GaBN2 (R3m); GLLB-SC; calculated E_gap 4.79 eV
γ-LiBO2, Co-for-B substitution (Co_B), 1 of 8 replaced; r²SCAN; net magnetic moment of the simulation cell (spin only) 4 μB; maximum local spin moment 2.937 μB
(100) tetragonal AlPO4 surface (I-4), 10.1 Å thin film; PBE+D3(BJ); IP 8.40 eV
tetragonal LaCuOSe (P4/nmm); PBEsol; volume per atom 17.4 A^3/atom [expt.: volume 18.19 Å³/atom (diffraction)]
(11-20) trigonal ordered Sc0.5Ga0.5N surface (P3m1), 10.1 Å thin film; PBE; calculated lowest direct band-gap energy E_dir 2.040 eV
SnSiO4 (Pmn21), (100) surface, 8.9 Å film; PBEsol; electron affinity (EA) 5.89 eV
rhombohedral Mg6P3BrCl2 (R32); PBE0@PBE; calculated E_gap 2.56 eV
W3MoSe8 (Pmm2); rev-vdW-DF2; a-axis length 3.302 Å; cell length b 13.08 Å; unit-cell parameter c 5.720 Å
(100) orthorhombic Li2GeO3 surface (Cmc21), 4.8 Å thin film; LAK; IP 6.40 eV
rhombohedral ordered Ca0.5Sr0.5F2 (R-3m); HSE06@PBE; calculated E_gap 9.12 eV
rhombohedral Sb2Se2Te (R3m), nanosheet, 1-layer-thick film; HSE06; calculated lowest direct band-gap energy E_dir 1.312 eV
monoclinic Co2Al5 (C2/m), Fe-for-Co substitution (Fe_Co), 25% Fe doping; PBEsol; electronic density of states near the Fermi level (within about 0.4 eV) 0.449 states/eV per atom
tetragonal Th2SiGeO8 (I-4m2), neutral Si vacancy (V_Si), 48 atoms per supercell, pure elements as reference; r2SCAN+D3(BJ); energy of formation 16.40 eV
(100) orthorhombic ordered Ta0.5Nb0.5N surface (Imm2), 7.4 Å thin film; PBE; surface energy per unit area 2.94 J/m²
monoclinic InGaAlAs3 (Pm); PET-OMat-S+D3(BJ) (machine-learned potential); ΔHf -0.27 eV/atom
NiAl (C2/m); r²SCAN; ΔHf -0.44 eV/atom [expt.: NiAl (Pm-3m): formation enthalpy -0.6136 eV/atom]
tetragonal CdGeBi2 (P-4m2), Sn-for-Bi substitution (Sn_Bi), 12.5% Sn doping; LDA; electronic density of states near the Fermi level (within about 0.4 eV) 0.427 states/eV per atom
(100) orthorhombic ordered Hf0.5Zr0.5O2 surface (Pmmn), 3.5 Å thin film; BLYP; IP 5.61 eV
monoclinic ZrO2 (P21/c), (010) surface, 10.5 Å film; LDA (remark: doubtful: it includes the strain energy of another functional's geometry); surface energy per unit area 2.63 J/m² [expt.: ZrO2 (monoclinic, P21/c): mean surface energy 1.9 J/m² (surface enthalpy, derived from experimental data)]
(110) tetragonal Cr3MnGaAl surface (P4mm), 6.1 Å thin film; PBEsol (remark: doubtful); average nearest-neighbour interatomic distance 2.364 Å; film thickness t from the outermost nuclear positions 4.777 Å; shortest interatomic distance 2.226 Å
(110) zinc-blende GaAs surface, 16.3 Å thin film; PBE+D3(BJ) (remark: doubtful: it includes the strain energy of another functional's geometry); surface energy per unit area 0.82 J/m² [expt.: surface energy 0.73 J/m² (single crystal, (110) face, indentation bend fracture)]
Cd3ZnS3Se (Ima2), Al substituting for Zn, 1 in 4; PBEsol; a-axis length 8.182 Å; cell length b 8.203 Å; unit-cell parameter c 11.58 Å; average distance from the dopant site to its 4 nearest neighbors 2.332 Å; relative change in volume per atom 1.169 %
cubic CsKAgSbCl6 (F-43m); PBE; orientationally averaged effective hole mass (harmonic average) 0.367 m_e
monoclinic Cd5S2SeTe2 (Cm), As-for-Te substitution (As_Te) (site 2 of 2), 1 of 6 replaced; HSE06 (remark: doubtful); net magnetic moment of the simulation cell (spin only) 0.000 μB; maximum local spin moment 0.002 μB
Mo2S3Se (P21/m), Te substituting for Se, 1 in 4; rev-vdW-DF2; calculated largest energy gap near the Fermi level 0.705 eV; calculated occupied-unoccupied gap 0.705 eV [expt.: Mo2S3Se (alloy, P63/mmc): optical gap 1.79 eV (1 layer, photoluminescence)]
orthorhombic Hf3P2Se2S (Amm2); PET-OMat-S (machine-learned potential); maximum zone-centre vibrational frequency of the computational cell 368.8 cm-1
tetragonal Mg3Cu2As2Te (P4/mmm); TPSS; electronic density of states near the Fermi level (within about 0.4 eV) 0.325 states/eV per atom
Hf4TiSnSiGeO16 (Pmmm); PBE; volume per atom 11.6 A^3/atom
ZrNiGe2 (Pmn21), (100) surface, 5.9 Å film; PET-OMat-S (machine-learned potential); surface energy per unit area 1.21 J/m²
tetragonal Y2Sc3N5 (I4/mmm); PET-OMat-S (machine-learned potential); volume per atom 12.9 A^3/atom
MgZn3O4 (Cm), (010) surface, 4.9 Å film; PBEsol; electron affinity (EA) 3.96 eV
monoclinic YSc3In2P6 (C2/m); MACE-MPA-0 (machine-learned potential); Hill-averaged shear modulus GH 40.93 GPa; Young's modulus (Voigt–Reuss–Hill average) 106.1 GPa; maximum zone-centre vibrational frequency of the computational cell 297.7 cm-1